First-principles data

compound; space group; case; experiment; method; remark; volume [Å³ per atom]
tetragonal ordered In0.75Al0.25As0.5Sb0.5; P-4m2; +1.2% strain applied along the [100] axis; -; PBEsol; -; 29.7
Fe3Pb; P4mm; -; -; PBEsol; "not the ground state; doubtful: it relaxed to a cell whose proportions differ from the given one's by over 8%"; 14.1
BaBi2O4; Fd-3m; -; -; MACE-MPA-0 (machine-learned potential); -; 20.2
orthorhombic Al2B5N4P3; Imm2; -; -; r2SCAN; -; 9.6
rhombohedral CdBi2S4; R-3m; -; -; r²SCAN+rVV10; -; 24.4
TiZr3S6Se2; R-3m; -; -; r2SCAN; -; 23.5
orthorhombic Ti2Zn3Al3; Pmmm; -; -; MACE-MPA-0 (machine-learned potential); -; 15.1
tetragonal ordered LaCo2In0.5Ga1.5; P-4m2; +0.5% strain applied along the [001] axis; -; MACE-MPA-0 (machine-learned potential); -; 18.2
orthorhombic ZrCoSi; Pnma; biaxial ε∥ = +2.4%, (010) plane; -; AM05; -; 14.7
rhombohedral CaZnCdSO6; R3; -; -; LDA; doubtful: the cells may differ in a second way, such as a distortion that only some of them made, so their differences needn't come from the stated change; 10.3
rhombohedral BeCu4S5; R3m; biaxial ε∥ = +1%, (11-20) plane; -; r2SCAN; -; 16.8
cubic NpN2; Fm-3m; -; volume = 12.57 Å³/atom (298 K, diffraction); PET-OMat-S (machine-learned potential); -; 11.9
orthorhombic AgHgS; Ima2; -; -; rev-vdW-DF2; -; 25.6
tetragonal NpBr4; I41/amd; biaxial ε∥ = +0.75%, (100) plane; -; PBEsol; -; 30.1
cubic perovskite LaGaO3; -; -; LaGaO3 (Pnma): volume = 11.74 Å³/atom (diffraction); rSCAN; -; 11.8
Nb3WSe6; R3; -; -; r2SCAN; -; 20.6
hexagonal LiSe; P63/mmc; -; -; r2SCAN; -; 19.3
Pt7Ni; I4/mmm; -; -; PBEsol; not the ground state; 14.5
monoclinic ordered Ta0.875Nb0.125; C2/m; -; -; PBEsol; -; 17.6
tetragonal PtRhNiAl3; P4mm; -; -; HISS+SOC; -; 12.9
triclinic C24H12B2N4S4; P-1; at 0.5 gigapascals; C24H12B2N4S4 (P-1) at ambient pressure: volume = 12.65 Å³/atom (173 K, diffraction); rVV10; -; 11.7
Cu3Au-type Ni3In; -; -; -; OFR2; -; 12.5
tetragonal Ba3Tl2O6; I4/mmm; -; -; PBEsol; -; 18.1
tetragonal MgSn3; P4/mmm; -; -; r2SCAN; -; 25.4